DFT results

compound, symmetry, case, functional, mean atomic volume [Å³/atom], expt.
IrWO4, "Cmmm, No. 65", -1.6% uniaxial strain along [010], PW91, 11, -
WZ aluminum arsenide, -, -, GFN1-xTB (tight binding), 22, AlAs (F-43m): volume = 22.67 Å³/atom (diffraction)
Ge3Si3N8, "Pm, No. 6", +1.5% uniaxial strain along [100], CHGNet 0.3.0 (machine-learned potential), 12, -
Sr2BiTaO6, Pmm2, at 4 GPa, GGA-PBEsol, 16, -
Ba2SrTi3O9, P4mm, -, GGA-PBE, 13, -
AlGa3O6, "R3, No. 146", -1% biaxial strain in the (0001) plane, LDA, 9, -
Zn2AgMg, "Fm-3m, No. 225", at 4 GPa, PET-MAD-S 1.6 (machine-learned potential), 15, -
PtCoFe6, "P4/mmm, No. 123", -1% uniaxial strain along [110], EAM (force field), 11, -
B2Al2N3P, Pm, -, GGA-PBEsol, 10, -
Si2CGe, "P-4m2, No. 115", -, GGA-PBEsol, 15, -
Hg3Pb2S5, "I-4m2, No. 119", -, PET-OMat-S (machine-learned potential), 30, -
ZrGeSi2O8, C2/m, at 6 GPa, PET-OMat-S (machine-learned potential), 9, -
Si5C4Ge, "Imm2, No. 44", -, LDA, 12, -
manganese mononitride, "I-4m2, No. 119", -1.5% biaxial strain in the (001) plane, PET-OMat-S (machine-learned potential), 10, -
Y2InGaO6, P-6m2, +2% biaxial strain in the (0001) plane, PET-OMAD-S (machine-learned potential), 13, -
cubic barium titanium oxide, "Pm-3m, No. 221", -, WC, 13, volume = 12.87 Å³/atom (diffraction)
ZnMg3O4, "Pm-3m, No. 221", -0.5% uniaxial strain along [110], PET-OMat-S (machine-learned potential), 10, -
TaWN2, P3m1, -, GGA-PBE, 13, -
Sn2SiGeS8, Imm2, -, MACE-MPA-0 (machine-learned potential), 22, -
AlTiSc2O6, "P4/mmm, No. 123", -, MACE-MPA-0 (machine-learned potential), 11, -
CoMnS, "F-43m, No. 216", -, GGA-PBEsol, 13, -
TiGeO4, "P-4m2, No. 115", -, GGA-PBE, 10, -
ZrTi2SrO6, "P4/mmm, No. 123", -, r²SCAN, 12, -
B2NSb, "R3m, No. 160", -, PET-OMat-S (machine-learned potential), 12, -